## baddeleyite TiO₂
DFT (r2SCAN) results
atomic volume: 9.7 Å^3/atom
experimental value: volume = 8.68 Å³/atom (diffraction)

## SiF₄ (space group I-43m, no. 217)
PET-OMat-S+D3(BJ) (machine-learned potential) results
atomic volume: 15.9 Å^3/atom
experimental value: volume = 15.83 Å³/atom (diffraction)

## Ta5Mo (space group Cmmm)
DFT (PBEsol) results
atomic volume: 17.2 Å^3/atom

## Bi2SbGaTe6 (space group R3m)
rVV10 results
atomic volume: 33.7 Å^3/atom

## PdSe (space group P6₃/mmc, no. 194)
r2SCAN+rVV10 results
atomic volume: 18.2 Å^3/atom
experimental value: PdSe (P42/mbc): volume = 19.50 Å³/atom (153 K, diffraction)

## ordered Si₀.₅Ge₀.₅ (space group P3m1, no. 156)
revTPSS results
atomic volume: 21.5 Å^3/atom

## BiCuEu (space group P6₃/mmc, no. 194)
SevenNet-0 (machine-learned potential) results
atomic volume: 26.5 Å^3/atom

## HfAl3C2N2 (space group C2/m)
HISS results
atomic volume: 10.1 Å^3/atom

## ZrNbZn6 (space group Amm2)
DFT (PBEsol) results
atomic volume: 15.3 Å^3/atom

## Nb3HfO8 (space group Pmmm), -1% uniaxial strain along [100]
DFT (r2SCAN) results
atomic volume: 12.0 Å^3/atom

## C₂₂H₁₈B₂ (space group P2₁/c, no. 14), under an applied pressure of 2 GPa
r2SCAN+D4 results
atomic volume: 8.1 Å^3/atom
experimental value: C22H18B2 (P21/c) at ambient pressure: volume = 9.31 Å³/atom (108 K, diffraction)

## C₃₄H₂₂S₄ (space group C2/m, no. 12)
r2SCAN+D3(BJ) results
atomic volume: 10.7 Å^3/atom
experimental value: volume = 11.16 Å³/atom (150 K, diffraction)

## Sc4N2Se3 (space group C2/m)
hybrid DFT (HSE06) results
atomic volume: 19.0 Å^3/atom

## Zn₂CuRu (space group P4/mmm, no. 123)
DFT (r2SCAN) results
atomic volume: 13.0 Å^3/atom

## Ba2BiTaO6 (space group R-3), at 9 GPa
CHGNet 0.3.0 (machine-learned potential) results
atomic volume: 15.2 Å^3/atom

## CoTi (space group Pnma, no. 62)
BEEF-vdW results
atomic volume: 13.4 Å^3/atom